Simulation summary

Experimentally, AgBr (Fm-3m) has an electronic permittivity of 4.62 (298 K) and a refractive index of 2.253 (at 589.3 nm). DFT (PBE) gives zinc-blende silver(I) bromide (remark: doubtful) a direction-averaged optical dielectric constant of 4.562 and an orientationally averaged refractive index in the long-wavelength limit of 2.136.
DFT (PBE) predicts that the Ge2Si (11-20) surface (P3m1) (4.0 Å thick hydrogen-passivated film) has a computed lowest direct band-gap energy E_dir of 2.116 eV.
In experiments on GaSe (P-6m2), the ionisation energy is 5.4 eV (ultraviolet photoemission in ultrahigh vacuum). DFT-LDA gives a two-dimensional crystal of 3R-gallium(II) selenide (layer number N = 1) an E_vac − E_VBM of 6.07 eV.
HSE06 hybrid DFT predicts that lutetium tantalate (Pc) has a computed lowest direct band-gap energy E_dir of 5.321 eV.